As measured, BaSnO3 (Pm-3m) has a smallest direct gap of 3.57 eV (cubic perovskite, single crystal, 300 K, STEM-EELS). We ran r2SCANh on cubic BaSnO3 [Pm-3m, No. 221] and found that its theoretical smallest valence-to-conduction band separation at the same k-point is 3.00 eV.

When Gd3Ga5O12 [Ia-3d] is calculated with r2SCAN0 (remark: in its own antiferromagnetic order), the magnetic moment is 0.00 μ_B/atom.

In the lab, LuH2 (Fm-3m) shows a formation enthalpy of -49.5 kcal/mol, or -0.716 eV/atom (from dissociation pressures). We ran HSEsol on fluorite-type LuH2 and found that its heat of formation is -0.80 eV per atom.

In the lab, TlCl (Pm-3m) shows a zone-centre TO phonon of 63 cm⁻¹ (infrared reflectivity oscillator fit). We ran SCAN on TlCl [Pm-3m] and found that its zone-center TO phonon frequency is 48.5 cm^-1.

Experimentally, AgGaS2 (I-42d) has a Debye temperature of 255 K (T -> 0 K). We ran r2SCAN+D4 on chalcopyrite AgGaS2 [I-42d, No. 122] and found that its longitudinal sound speed cl is 4.52 km s⁻¹, its shear wave velocity is 2.02 km s⁻¹ and its Debye temperature is 242 K.

As measured, Ta (Im-3m) has a = 3.31 Å (bcc). We ran vdW-DF-cx on body-centered cubic Ta and found that its cell length a is 3.283 angstrom.

Experiment gives Ti2InC (P63/mmc) a = 3.134, c = 14.077 Å (polycrystal, X-ray diffraction). We ran PBE0 on Ti2InC MAX phase and found that its cell length a is 3.114 angstrom and its unit cell dimension c is 14.116 angstrom.

We ran PBE on perovskite KCuF3 [I4/mcm, No. 140] (remark: without LO-TO splitting) and found that its top zone-centre optical mode is 459 cm^-1.

When K3Nb2AsSe11 [Cc] is calculated with PBEsol, the heat of formation is -0.72 eV per atom.

In the lab, LaIn3 (Pm-3m) shows a formation enthalpy of -209 kJ/mol (AuCu3 type, 298 K, calorimetry). When LaIn3 [Pm-3m, No. 221] is calculated with optB88-vdW, the heat of formation is -0.49 eV per atom.

When K3B6O10Cl [R3m] is calculated with PBE0, the heat of formation is -2.48 eV per atom.

Experimentally, CaMg2Bi2 (P-3m1) has a = 4.73, c = 7.68 Å (Al2CaSi2 type, X-ray diffraction). When CaMg2Bi2 [P-3m1, No. 164] is calculated with revTPSS, the cell length a is 4.760 angstrom and the unit cell dimension c is 7.640 angstrom.